Simulation summary

According to r²SCAN and HSE06, Ag2Cr2SbS6 (C2/m) has an optical dielectric constant of 7.26, a lattice contribution to the permittivity ε_latt of 3.30, a refractive index (RI) of 2.69, a Δn of 0.438, a normal-incidence reflectance below the band gap of 0.210 and an αel of 40.3 Å³ per formula unit.
At the HSE06 level, Ba2F4O3W (No. 9) shows an optical dielectric constant of 2.88, a refractive index (RI) of 1.70, a Δn of 0.113, a normal-incidence reflectance below the band gap of 0.067 and an αel of 14.5 Å³ per formula unit.
According to HSE06, HoLiO12P4 (No. 15) has an optical dielectric constant of 2.55, a refractive index (RI) of 1.60, a Δn of 0.020, a normal-incidence reflectance below the band gap of 0.053 and an αel of 17.8 Å³ per formula unit.
According to HSE06, CaIn2CrF6 (Pmmn) has an optical dielectric constant of 3.14, a refractive index (RI) of 1.77, a Δn of 0.037, a normal-incidence reflectance below the band gap of 0.077 and an αel of 16.6 Å³ per formula unit.
At the HSE06 level, delafossite AgInO2 (R-3m) shows an optical dielectric constant of 4.60, a refractive index (RI) of 2.14, a Δn of 0.059, a normal-incidence reflectance below the band gap of 0.132 and an αel of 7.68 Å³ per formula unit.
According to HSE06, NaO2Tb (No. 141) has an optical dielectric constant of 3.38, a refractive index (RI) of 1.84, a Δn of 0.017, a normal-incidence reflectance below the band gap of 0.087 and an αel of 5.81 Å³ per formula unit.
At the r²SCAN level, MgHfO3 (Cmcm) (remark: has imaginary modes) shows an optical dielectric constant of 4.00, a refractive index (RI) of 2.00, a Δn of 0.053, a normal-incidence reflectance below the band gap of 0.111, an αel of 7.01 Å³ per formula unit and a highest polar LO phonon frequency of 786 1/cm.
According to r²SCAN and r²SCAN+rVV10, Cd2SSe (No. 122) has an optical dielectric constant of 6.00, a lattice contribution to the permittivity ε_latt of 3.43, a refractive index (RI) of 2.45, a Δn of 0.004, a normal-incidence reflectance below the band gap of 0.176 and an αel of 15.9 Å³ per formula unit. Experiment gives Cd2SSe (alloy, P63mc) a refractive index of 2.35 (film, transmission).
At the HSE06 level, higher manganese silicide Mn4Si7 shows an optical dielectric constant of 26.6, a refractive index (RI) of 5.16, a Δn of 0.338, a normal-incidence reflectance below the band gap of 0.456 and an αel of 27.4 Å³ per formula unit.
At the HSE06 level, Cl9In2Ta3 (No. 12) shows an optical dielectric constant of 4.84, a refractive index (RI) of 2.20, a Δn of 0.039, a normal-incidence reflectance below the band gap of 0.141 and an αel of 46.4 Å³ per formula unit.
According to r²SCAN, Pd2ZrO6 (P-31m) has an optical dielectric constant of 8.74, a lattice contribution to the permittivity ε_latt of 14.2, a refractive index (RI) of 2.96, a Δn of 0.305, a normal-incidence reflectance below the band gap of 0.244 and an αel of 17.5 Å³ per formula unit.
At the r²SCAN level, Be4H2O9Si2 (No. 36) shows an optical dielectric constant of 2.57, a lattice contribution to the permittivity ε_latt of 2.64, a refractive index (RI) of 1.60, a Δn of 0.026, a normal-incidence reflectance below the band gap of 0.054 and an αel of 12.4 Å³ per formula unit. In the lab, it shows a refractive index of 1.605 (bertrandite, at 589 nm, single tabulated index) and a size of the birefringence of 0.027 (bertrandite, single crystal).